{"compound": "tetragonal VWN", "space_group": "#129", "method": "PET-MAD-S 1.6 (machine-learned potential)", "mean atomic volume [Å³/atom]": 11}
{"compound": "trigonal TiSiC2", "space_group": "#156", "method": "PBEsol", "remark": "doubtful", "electron effective mass [m_e]": 0.26}
{"compound": "theta-TaN", "space_group": "P-6m2", "system": "+4.5% uniaxial strain along [0001], other dimensions held", "method": "PBE", "DOS within ~0.2 eV of EF [states/eV per atom]": 0.035, "E_strained − E_unstrained [meV per atom]": 50.39, "axial stress under uniaxial loading (tensile positive) [GPa]": 31.61}
{"compound": "bcc potassium", "system": "at 1 GPa", "method": "LDA", "DOS within ~0.2 eV of EF [states/eV per atom]": 0.700, "mean Fermi velocity ⟨vF⟩ [10⁵ m/s]": 8.237, "free-carrier plasma energy averaged over all directions [eV]": 4.507, "directionally averaged resistivity–mean free path product [10⁻¹⁶ Ω m²]": 19.32, "experiment": "K (Im-3m) at ambient pressure: plasma energy = 3.94 eV (from optical plasma edge, core polarisation neglected)"}
{"compound": "rhombohedral RbBiS2", "space_group": "#166", "method": "r2SCAN+D4", "calculated direct band gap [eV]": 2.081}
{"compound": "half-Heusler TiCoSb", "space_group": "F-43m", "system": "+2.4% biaxial strain in the (001) plane", "method": "PBEsol", "lowest Γ-point phonon frequency excluding acoustic modes (imaginary reported as negative) [cm⁻¹]": 213.4, "direction-averaged lattice contribution to the thermal conductivity at 300 K [W/m-K]": 19.51, "lattice thermal conductivity κ⊥ (normal to c) at 300 K [W/m-K]": 18.57, "lattice contribution to the c-axis thermal conductivity at 300 K [W/m-K]": 21.40, "isotropic average of the lattice thermal conductivity tensor at 300 K in the absence of isotopic disorder [W/m-K]": 20.03, "experiment": "unstrained TiCoSb (F-43m): thermal conductivity = 19 W/(m K) (polycrystal, 295 K), thermal conductivity = 12 W/(m K) (300 K); unstrained TiCoSb (half-Heusler, F-43m): thermal conductivity = 8.07 W/(m K) (300 K, lattice part, electronic part subtracted by Wiedemann-Franz law)"}
{"compound": "AgCuAl", "space_group": "P3m1", "method": "PBEsol", "DOS within ~0.2 eV of EF [states/eV per atom]": 0.299, "mean Fermi velocity ⟨vF⟩ [10⁵ m/s]": 9.413, "Hill-averaged shear modulus GH [GPa]": 39.05, "aggregate Young's modulus Y (VRH) [GPa]": 105.8, "elastic stiffness coefficient c11 [GPa]": 173.3, "elastic stiffness coefficient c12 [GPa]": 98.74}
{"compound": "W2Al3", "space_group": "I4/mmm", "method": "r2SCAN", "lowest Γ-point phonon frequency excluding acoustic modes (imaginary reported as negative) [cm⁻¹]": 111.8}